{"formula": "GeNi3PtSi3", "sg": "Pm", "xc": "PBE", "volume [Å³/atom]": 13.4}
{"formula": "MnS", "sg": "R-3m", "measured": "MnS (F-43m): volume = 21.95 Å³/atom (diffraction)", "xc": "PBE", "volume [Å³/atom]": 16.9}
{"formula": "epsilon-H2Ti", "sg": "I4/mmm", "measured": "volume = 7.25 Å³/atom (diffraction)", "xc": "MACE-MPA-0 (machine-learned potential)", "remark": "doubtful: it relaxed to a cell whose proportions differ from the given one's by over 8%", "volume [Å³/atom]": 7.1}
{"formula": "ordered InP0.5As0.5", "sg": "I-42d", "case": "+2.4% biaxial strain in the (100) plane", "xc": "PET-MAD-S 1.6+D3(BJ) (machine-learned potential)", "volume [Å³/atom]": 27.1}
{"formula": "BaSrTi2O6", "sg": "Imm2", "case": "+3.6% biaxial strain in the (010) plane", "xc": "rigid-ion Morse (force field)", "remark": "doubtful", "volume [Å³/atom]": 12.9}
{"formula": "ordered Si0.5Ge0.5", "sg": "Imm2", "xc": "PBEsol", "volume [Å³/atom]": 21.3}
{"formula": "NiTa2", "sg": "Fm-3m", "case": "-0.8% uniaxial strain along [001]", "measured": "unstrained NiTa2 (I4/mcm): volume = 15.55 Å³/atom (diffraction)", "xc": "EAM (force field)", "volume [Å³/atom]": 16.7}
{"formula": "ordered W0.5Mo0.5S2", "sg": "Pmma", "case": "at 3 GPa", "xc": "PBE+D3(BJ)", "volume [Å³/atom]": 16.6}
{"formula": "LiCl", "sg": "Pm-3m", "measured": "LiCl (Fm-3m): volume = 17.00 Å³/atom (diffraction)", "xc": "r²SCAN+D4", "volume [Å³/atom]": 17.1}
{"formula": "LiBi8InTe14", "sg": "P2/m", "case": "-4.5% uniaxial strain along [010]", "xc": "GFN1-xTB (tight binding)", "volume [Å³/atom]": 28.5}
{"formula": "Ag6Br3N", "sg": "Fm-3m", "xc": "PBEsol", "volume [Å³/atom]": 21.3}
{"formula": "ReS4W", "sg": "P-6m2", "case": "at 1.5 GPa", "xc": "rev-vdW-DF2", "volume [Å³/atom]": 17.2}